Calculated properties

| Compound | Symmetry | Case | Method | Volume [Å^3/atom] | lab value |
|---|---|---|---|---|---|
| D022 vanadium trialuminide | - | - | PBEsol | 14.4 | - |
| Y2C (diyttrium carbide) | R-3m | - | r2SCAN | 23.2 | volume = 22.71 Å³/atom (diffraction) |
| Ga3Li | Pm-3m | - | SCAN | 15.9 | - |
| CuS2Sc | P3m1 | uniaxially strained by +0.8% along [0001] | PET-OMat-S+D3(BJ) (machine-learned potential) | 17.6 | unstrained CuS2Sc (P3m1): volume = 18.40 Å³/atom (diffraction) |